compound, symmetry, system, measured, theory, remark, result
CdCuAl4O8, F-43m, -, -, GGA-PBE, -, net magnetic moment 0.07 μB/atom
Ga8P7As, "Cm, monoclinic", -, -, HSE, -, calculated smallest direct gap 2.254 eV
cristobalite-type germanium(IV) oxide, "P41212, tetragonal", +1.6% isotropic strain within the (110) plane, "unstrained GeO2 (α, tetragonal, P42/mnm): density = 6.239 g/cm³ (293 K); unstrained GeO2 (α-cristobalite type, P41212): a = 4.99, c = 7.06 Å", GGA-PBEsol, -, lattice constant a 4.997 Å; lattice constant c 7.300 Å; density 3.814 g/cm³; mean distance to the nearest neighbour 1.753 Å; shortest distance from O to its first shell of neighbours 1.753 Å; longest distance from O to its first shell of neighbours 1.757 Å
akimotoite (MgSiO3), R-3, +3% biaxial strain in the (0001) plane, unstrained MgSiO3 (R-3): volume = 8.75 Å³/atom (diffraction), GGA-PBE, -, volume 9.5 Å³/atom
bismuth(III) iodide, "P-3, trigonal", +2.4% isotropic strain within the (0001) plane, "unstrained BiI3 (R-3): smallest direct gap = 1.96 eV (single crystal, spectroscopic ellipsometry)", PBE+D3(BJ), -, calculated smallest direct gap 2.360 eV
HfNbTi2Si4, Pmmm, -, -, PET-OMat-S (machine-learned potential), doubtful: the cell's symmetry or starting geometry may have kept it from a lower structure, formation energy -0.45 eV/atom
PdAuSn8, "C222, orthorhombic", +1.6% isotropic strain within the (010) plane, -, PET-MAD-S 1.6 (machine-learned potential), -, "energy relative to the unstrained cell 2.674 meV/atom; mean in-plane stress, positive in tension 1.061 GPa"
SrCaZrFeO6, "F-43m, cubic", -, -, GGA-PBEsol, -, net magnetic moment 0.20 μB/atom
B20 AuBe, -, -, -, PET-OMat-S (machine-learned potential), -, bulk modulus 144 GPa
pyrophanite (manganese metatitanate), "R-3, rhombohedral", [0001] axis strained uniaxially by +2%, -, PBE+U, doubtful, hole mass (harmonic mean over directions) 2.542 m_e
VWSe4, -, 2D form, -, DFT-LDA, -, density of states within about 0.2 eV of the Fermi level 0.683 states/eV per atom
In2PAs, "R3m, rhombohedral", -, -, revPBE+D3(BJ), doubtful: the gap is so narrow that the bands may be inverted, hole mass (harmonic mean over directions) 0.068 m_e
orthorhombic tridymite (silicon(IV) oxide), "C2221, orthorhombic", [100] axis strained uniaxially by +0.5%, -, GGA-PBE, -, longest distance from Si to its first shell of neighbours 1.627 Å
V6AlSiC4, P-6m2, -, -, PET-MAD-S 1.6 (machine-learned potential), -, formation energy -0.63 eV/atom
Ni2Ga3, "P-3m1, trigonal", -, -, GGA-PBE, -, density of states within about 0.2 eV of the Fermi level 0.286 states/eV per atom
2H-stannic sulfide, -, pressurized to 4.5 GPa, "SnS2 (CdI2 type, P-3m1) at ambient pressure: band gap = 2.22 eV (single crystal, 300 K, indirect, allowed transitions, optical absorption)", GW (G0W0@PBE), -, calculated band gap 1.56 eV
SrPbAsBr, "Pmm2, orthorhombic", pressurized to 1.5 GPa, -, PBE+D3(BJ), doubtful, lattice constant b 4.980 Å; lattice constant c 7.629 Å
WMoO6, -, 2D form, -, GGA-PBE, doubtful, electron affinity 6.85 eV
Fe3Co3Si2, "R3m, rhombohedral", -, -, DFT-LDA, -, volume 10.3 Å³/atom
tetragonal germanium disulphide, "I-42d, tetragonal", -1% isotropic strain within the (110) plane, unstrained GeS2 (I-42d): volume = 22.88 Å³/atom (diffraction), PET-OMAD-S (machine-learned potential), -, volume 23.2 Å³/atom
Ca2TiRuO6, "P4/mmm, tetragonal", in the Sr2TiRuO6 lattice, -, rVV10, doubtful, largest spin moment on one atom 0.403 μB
WMoC, Pnc2, +3% uniaxial strain along [100], -, GGA-PBEsol, -, volume 12.4 Å³/atom
MgZnO2, "P3m1, trigonal", +1% isotropic strain within the (0001) plane, "MgZnO2 (alloy, P63mc): band gap = 4.5 eV (film)", GW (G0W0@PBE), -, calculated band gap 3.54 eV
NbReS4, "P-6m2, hexagonal", pressurized to 2 GPa, -, DFT-LDA, -, density of states within about 0.2 eV of the Fermi level 0.734 states/eV per atom